First-principles data

According to rev-vdW-DF2, Ga₄GeTe₇ (P3̄m1) has an energy of formation of -0.2 eV/atom.

At the PET-OMat-S (machine-learned potential) level, YZn3C2 (P6/mmm) shows a shear modulus (Hill average) of 29.69 GPa, a Young's modulus (Hill average) of 82.27 GPa, an elastic constant C11 of 158.5 GPa, an elastic constant C12 of 122.5 GPa, an elastic constant C13 of 64.16 GPa and an elastic constant C33 of 264.5 GPa.

At the GGA-PBEsol level, VNbSi₄ (C2/m) (remark: doubtful: the average over energy may be far from the value at the Fermi level itself, and can even change the other way) shows a density of states within about 0.2 eV of the Fermi level of 0.355 states/eV per atom.

In the lab, InSb (F-43m) shows a density of 5.775 g/cm³ (298 K) and a = 6.479 Å (298 K). According to r2SCAN meta-GGA, zinc-blende indium(III) antimonide has a density of 5.572 g/cm³, a mean distance to the nearest neighbour of 2.840 Å, a lattice constant a of 6.558 Å and a shortest distance from In to another atom of 2.840 Å.

In the lab, AgNbO3 (Pbcm) shows a volume of 12.15 Å³/atom (292 K, diffraction). At the LAK level, cubic silver niobium oxide shows a volume of 13 Å³/atom.

Experiment gives unstrained CuSbS2 (Pnma) a smallest direct gap of 1.6 eV (300 K, optical absorption). According to HSE06 hybrid DFT, CuSbS2 (Pnma) (+0.5% uniaxial strain along [001]) has a computed smallest direct gap of 1.850 eV.

At the GGA-PBEsol level, La₃TiAl₂O₉ (Cmmm) (-0.8% biaxial strain in the (001) plane) shows a volume of 11 Å³/atom.

At the GGA-PBEsol level, Ni₅Cu₃Al₄ (P3m1) shows a volume of 12 Å³/atom.

According to GGA-PBE, TaSi₅C₅Sn (P3) (+3% uniaxial strain along [11-20]) has a lattice constant c of 5.070 Å, a density of 5.503 g/cm³, a mean distance to the nearest neighbour of 2.000 Å, a shortest distance from Ta to its first shell of neighbours of 2.489 Å, a longest distance from Ta to its first shell of neighbours of 2.611 Å and a mean transverse strain of -0.897 %.

Measurements on unstrained MoFe2B4 (Immm) find a volume of 8.47 Å³/atom (diffraction). According to MACE-MPA-0 (machine-learned potential), MoFe₂B₄ (Immm) (+0.75% uniaxial strain along [001]) has a volume of 8 Å³/atom.

According to HSE06 hybrid DFT, PbRuO₃ (Pm3̄m) has a largest spin moment on one atom of 1.110 μB.

Experimentally, Al4Zr2C5 (R3m) has a volume of 11.86 Å³/atom (diffraction). At the GGA-PBEsol level, Al₄Zr₂C₅ (R3̄m) shows a volume of 12 Å³/atom.

At the GGA-PBEsol level, ordered Al₀.₂₅In₀.₂₅Ga₀.₅As (P4̄m2) shows a volume of 24 Å³/atom.

At the WC level, AgCuAuSn (F4̄3m) shows an energy of formation of 0.0 eV/atom.

At the optB88-vdW level, Ti₄Rh₅Ni (P4/mmm) shows a net moment of 0.0 μB/atom.

At the r²SCAN+rVV10 level, moncheite (platinum ditelluride) shows a density of states within about 0.2 eV of the Fermi level of 0.388 states/eV per atom.

Experiment gives SiO2 (phase not stated) a band gap of 9.0 eV (indirect). At the r²SCAN+D3(BJ) level, silicon dioxide (I4₁/amd) shows a computed band gap of 7.1 eV.

At the r2SCAN meta-GGA level, Ba₃MnTaO₇ (Aea2) shows a net moment of 0.3 μB/atom.

According to GGA-PBE, GeSi₂N₄ (P2₁/m) (+1.6% biaxial strain in the (001) plane) (remark: doubtful) has an energy relative to the unstrained cell of 6.647 meV/atom.

According to GGA-PBEsol, ordered Si₀.₅Ge₂.₅P₄ (Pm) has a volume of 22 Å³/atom.

At the r2SCAN meta-GGA level, CdCl2-type manganese dichloride (R3̄m) (on the lattice of CdCl2) shows a largest spin moment on one atom of 4.458 μB.

At the GGA-PBEsol level, SrCaAsBr (Pmm2) (on the lattice of SrCaAsI) shows a bulk modulus of 15 GPa.

At the GGA-PBE level, TaTiN2 (Imm2) (+2% biaxial strain in the (010) plane) shows a lattice constant a of 2.989 Å, a lattice constant b of 5.569 Å, a lattice constant c of 5.169 Å, a density of 9.912 g/cm³, a mean distance to the nearest neighbour of 2.213 Å and a shortest distance from Ta to its first shell of neighbours of 2.212 Å.

At the HSE06@PBE level, CsKSiF6 (F-43m) (-0.75% uniaxial strain along [110]) shows a computed smallest direct gap of 9.441 eV.